First-principles data

GW (G₀W₀@PBE) predicts that InGa3Se2S2 [P3m1] (-2.25% biaxial strain in the (0001) plane) has a calculated band gap of 2.2 eV. HSE06+D3(BJ) gives MoSTe [F-43m] a calculated band gap of 0.0 eV. DFT-PBEsol gives Ga2AlAs3 [P3m1] a calculated band gap of 0.7 eV. HSE06@PBE predicts that PbSiCS [R3m] (pressure: 2 GPa) has a calculated band gap of 1.3 eV. DFT-PBEsol predicts that ZnSiS3 [Cc] (+1.5% uniaxial strain along [001]) has a calculated band gap of 2.4 eV. DFT (r2SCAN) gives a freestanding sheet of ScAsSe2Te (constrained to the ScSbSe2Te lattice) a calculated band gap of 0.5 eV. DFT-PBE gives NaLuVO4 [I4mm] a calculated band gap of 0.0 eV. Measurements on Hf0.5Ti0.5O2 (orthorhombic, Pbcn) find an optical gap of 3.42 eV (film, annealed, indirect allowed transition, XPS Hf:Ti 0.38:0.62, optical absorption). DFT-PBEsol gives ordered Hf0.5Ti0.5O2 [I-4m2] (-2.4% (001) biaxial strain) a calculated band gap of 2.5 eV. DFT (LDA) gives ordered Al0.5In0.5CuO2 [P-3m1] a calculated band gap of 0.7 eV. Experiment gives GeTe (amorphous) an optical gap of 0.7 eV (amorphous). rev-vdW-DF2 gives GeTe [Cmcm] a calculated band gap of 0.3 eV. rVV10 predicts that PbSc2Te4 [R-3m] has a calculated band gap of 0.6 eV. Measurements on unstrained Te (P3121) find a band gap of 0.33 eV. DFT (r2SCAN) gives trigonal Te [P3_121] (+1% (0001) biaxial strain) a calculated band gap of 0.6 eV. PW91 gives InAl3O6 [R3] (+1.5% biaxial strain in the (10-10) plane) a calculated band gap of 3.4 eV. DFT-PBE gives ordered ZnSi0.25Ge0.75N2 [P1] (uniaxially strained by -2.4% along [010]) a calculated band gap of 1.9 eV. hybrid DFT (HSE06) predicts that a freestanding sheet of ordered Zr0.5Ti0.5SnSe4 has a calculated band gap of 1.0 eV. HSE06@PBE gives HfSn3O8 [P-42m] (at 2 GPa) a calculated band gap of 3.5 eV. DFT (LDA) predicts that CdGe2SnO5 [P3m1] (constrained to the ZnGe2SnO5 lattice) has a calculated band gap of 0.0 eV. r²SCAN0 predicts that K6MnSe4 [P6_3mc] (ferromagnetic (0001) sheets with alternating magnetization) has a calculated band gap of 3.5 eV. Experiment gives CrVO4 (Cmcm) an optical gap of 2.62 eV (from a Tauc plot for direct transitions, at room temperature, by optical absorption, on a pressed polycrystalline pellet). DFT-PBEsol gives orthorhombic CrVO4 [Cmcm] (remark: not the ground state) a calculated band gap of 0.4 eV. DFT-PBE gives Ni5S8 [C2/m] (+1% (001) biaxial strain) a calculated band gap of 0.0 eV. DFT (LDA) predicts that Ti2Nb2CN3 [Pmmm] (-1% (100) biaxial strain) has a calculated band gap of 0.0 eV. DFT (r2SCAN) predicts that PbVO3 [P4mm] (ferromagnetic (001) sheets with alternating magnetization) has a calculated band gap of 0.6 eV. DFT-PBE gives lanarkite (Pb2SO5) (+1% (001) biaxial strain) a calculated band gap of 3.1 eV. Experimentally, Ba2OTe (P4/nmm) has an optical gap of 2.93 eV (for light polarised perpendicular to c, at an unstated temperature, by optical absorption, on a thin flake of a single crystal). DFT (LDA) gives Ba2OTe [R-3m] (+0.75% (11-20) biaxial strain) a calculated band gap of 0.8 eV. DFT-PBE predicts that Pb3Si5 [Cm] has a calculated band gap of 0.0 eV. B3LYP predicts that La2ScAlO6 [P-6m2] has a calculated band gap of 5.2 eV. Experiment gives unstrained GeCrTe3 (R-3) a band gap of 0.6 eV (indirect, approximate). PBE+D3(BJ) predicts that GeCrTe3 [R-3] (-1% (0001) biaxial strain) (remark: doubtful: the gap is so narrow that the bands may be crossed or inverted) has a calculated band gap of 0.1 eV. hybrid DFT (HSE06) gives Cd4TeS3 [P-43m] (+0.8% uniaxial strain along [111]) a calculated band gap of 1.4 eV. DFT-PBEsol predicts that Si3GeSn2 [I-4m2] has a calculated band gap of 0.2 eV. DFT-PBEsol predicts that ScTi4TaGa8 [C2/m] has a calculated band gap of 0.0 eV. DFT (r2SCAN) gives Ag4AsF [R-3m] (pressure: 5 GPa) a calculated band gap of 0.0 eV. DFT-PBEsol predicts that a freestanding sheet of TiSe2 (under an in-plane biaxial strain of -0.5%) has a calculated band gap of 0.0 eV.